DFT results

| crystal | symmetry | system | method | remark | result | measured |
|---|---|---|---|---|---|---|
| 3C-SiC | - | - | PBEsol | - | average high-frequency dielectric constant 7.069; directionally averaged long-wavelength refractive index 2.659; birefringence n∥ − n⊥ relative to the optic axis 0.000 | electronic permittivity 6.52 (3C, 300 K), refractive index 2.63 (3C (β), at 671 nm, approximate); SiC (6-layer polytype, P63mc): size of the birefringence 0.043 (at 589 nm, Thibault's sodium-light value) |
| InTlK2O2Se2 | Pmm2 | shear strain of +3.6% between the [100] and [001] directions | PBEsol | - | average nearest-neighbor distance ⟨dNN⟩ 2.378 Å; shortest Se nearest-neighbour distance 2.583 Å; longest Se bond length in the first coordination shell 2.642 Å | - |
| BiSbSeTe2 | - | isolated sheet, +4% in-plane biaxial strain | LDA | without LO-TO splitting | maximum zone-center phonon frequency (no LO-TO splitting) 170 cm^-1 | - |
| platinum nickel silicide PtNiSi2 | Pmc21 | -3% biaxial strain parallel to (100) | SevenNet-l3i5 (machine-learned potential) | - | E_strain 14.94 meV atom⁻¹; mean in-plane normal stress in the tension-positive convention -5.806 GPa | - |
| PbCsIBr2 | P4/mmm | at the lattice parameters of CsPbICl2 | r²SCAN | - | calculated Eg^dir 1.197 eV | - |
| In3BP4 | P-43m | at p = 0.5 GPa | HSE06@PBE | - | calculated Eg^dir 1.709 eV | - |
| GeWO5 | I4mm | - | PW91 | - | CBM effective mass 1.22 m₀ | - |
| rhombohedral NbKO3 | - | - | PBEsol | doubtful | harmonic mean of the directional hole effective masses 1.494 m₀ | - |